Task: estimate the r2SCAN+rVV10 result for ordered PbS0.5Se0.5 (space group I4_1/amd, tetragonal) (at 2 GPa).
Answer: calculated energy gap 0.44 eV
Measurements on PbS0.5Se0.5 (alloy, Fm-3m) at ambient pressure find a band gap of 0.33 eV (300 K).

Q: What does DFT (PBEsol) give for ZnNbSc2 (space group P4/mmm, tetragonal) (-3.6% biaxial strain in the (100) plane)?
A: The calculated energy gap is 0.00 eV.

Task: estimate the DFT-LDA result for Be2PN3 (space group Cmc21).
Answer: atomic volume 7.7 A^3/atom

Q: What does mBJ give for Hg2MgO3 (space group Pmm2, orthorhombic)?
A: The calculated energy gap is 0.87 eV.

Q: What does r2SCAN-L give for CuLi5O4 (space group C2/m, monoclinic)?
A: The E_form is -1.71 eV atom⁻¹.

Task: estimate the r2SCAN meta-GGA result for Si7Ge9 (space group P3m1) (+1.6% uniaxial strain along [0001]) (remark: without LO-TO splitting).
Answer: highest-frequency Γ mode without LO–TO splitting 482 cm-1

Q: What does DFT (PBEsol) give for CdSrCs2Cl6 (space group Fm-3m, cubic)?
A: The B0 is 29 GPa.

Q: What does PBEsol+D3 give for AlAuS2 (space group C2/c, monoclinic)?
A: The calculated energy gap is 0.57 eV.

Task: estimate the HSE06 hybrid DFT result for Ni2CuIn (space group P4/mmm) (remark: without LO-TO splitting).
Answer: highest-frequency Γ mode without LO–TO splitting 237 cm-1

Task: estimate the r2SCAN meta-GGA result for In4ZnCdO8 (space group R3m, rhombohedral).
Answer: effective mass of electrons 0.19 m_e

Q: What does r2SCAN meta-GGA give for In4AlPAs4 (space group Imm2) (at 3 GPa) (remark: without LO-TO splitting)?
A: The highest-frequency Γ mode without LO–TO splitting is 367 cm-1.

Q: What does r2SCAN meta-GGA give for Zr2Lu3Sc (space group P-62m, hexagonal)?
A: The lowest optical-branch frequency at the BZ center (negative for an imaginary mode) is 77.81 cm-1.

Task: estimate the PET-OMat-S (machine-learned potential) result for L12 InPt3 (+1.2% uniaxial strain along [001]).
Answer: atomic volume 16.6 A^3/atom
In the lab, unstrained InPt3 (Pm-3m) shows a volume of 15.86 Å³/atom (diffraction).

Q: What does r2SCAN meta-GGA give for Rb3NaI4 (space group Cmmm) (remark: without LO-TO splitting)?
A: The highest-frequency Γ mode without LO–TO splitting is 107 cm-1.

Q: What does r2SCAN meta-GGA give for SnAg5 (space group C2, monoclinic) (-3% biaxial strain in the (100) plane, other dimensions held)?
A: The lowest optical-branch frequency at the BZ center (negative for an imaginary mode) is 69.68 cm-1.

Q: What does DFT (PBEsol) give for Au2K2RbCsSb2 (space group Pm, monoclinic)?
A: The effective mass of electrons is 0.40 m_e.

Q: What does N12 give for Ag5Pt (space group Cmmm, orthorhombic)?
A: The density of states N(E) averaged over approximately EF ± 0.2 eV is 0.262 states/eV per atom.

Q: What does HSE06 hybrid DFT give for ordered Sn0.25Si0.75 (space group R-3m, rhombohedral) (+3% biaxial strain in the (0001) plane)?
A: The calculated smallest direct gap is 0.549 eV.

Task: estimate the DFT (PBEsol) result for Sn2CGe (space group P3m1, trigonal).
Answer: E_form 0.65 eV atom⁻¹

Task: estimate the DFT (PBEsol) result for W3Ta2Ti (space group Cmm2, orthorhombic).
Answer: B0 232 GPa

Task: estimate the r2SCAN meta-GGA result for CuSrAsF (space group P4/nmm, tetragonal) (+3.38% shear strain between [100] and [001]).
Answer: average nearest-neighbor distance ⟨dNN⟩ 2.441 Å, minimum first-shell distance around As 2.421 Å and maximum distance from As to its first-shell neighbors 2.435 Å

Q: What does DFT (PBEsol) give for Al3AgFe2 (space group P4/mmm, tetragonal)?
A: The magnetic moment is 0.13 μ_B/atom.

Task: estimate the DFT (PBEsol) result for NiLa2Sb (space group Amm2, orthorhombic).
Answer: lowest optical-branch frequency at the BZ center (negative for an imaginary mode) 53.84 cm-1

Task: estimate the DFT (PBEsol) result for TiMoAlN (space group P-6m2).
Answer: elastic stiffness coefficient c33 330.3 GPa, elastic stiffness coefficient c44 122.8 GPa, Hill-averaged Poisson ratio 0.243, longitudinal wave velocity of the polycrystalline aggregate 7.478 km/s, polycrystalline shear wave velocity 4.357 km/s and Debye temperature (elastic) 613.9 K

Q: What does DFT (PBEsol) give for CoZnB (space group P4/nmm, tetragonal) (remark: without LO-TO splitting)?
A: The highest-frequency Γ mode without LO–TO splitting is 578 cm-1.

Task: estimate the r2SCANh result for CsKGeCl6 (space group F-43m).
Answer: atomic volume 28.4 A^3/atom

Task: estimate the r2SCAN meta-GGA result for GaInCu2Se2Te2 (space group C2, monoclinic).
Answer: lowest optical-branch frequency at the BZ center (negative for an imaginary mode) 55.64 cm-1

Task: estimate the DFT (PBEsol) result for BeZnS2 (space group P-4m2).
Answer: atomic volume 16.6 A^3/atom

Task: estimate the DFT-LDA result for Hf3NbPd8 (space group Immm).
Answer: density of states N(E) averaged over approximately EF ± 0.4 eV 0.530 states/eV per atom

Q: What does HSE12s give for PbCdF6 (space group R-3, rhombohedral) (remark: doubtful: it relaxed to a cell whose proportions differ from the given one's by over 8%)?
A: The calculated energy gap is 4.66 eV.

Task: estimate the WC result for ordered GaP0.6As0.4 (space group Imm2, orthorhombic).
Answer: harmonic average of the effective mass of holes over crystal directions 0.182 m_e

Task: estimate the MS-PBEl result for Ir2EuGe2 (space group I4/mmm, tetragonal).
Answer: magnetic moment 1.37 μ_B/atom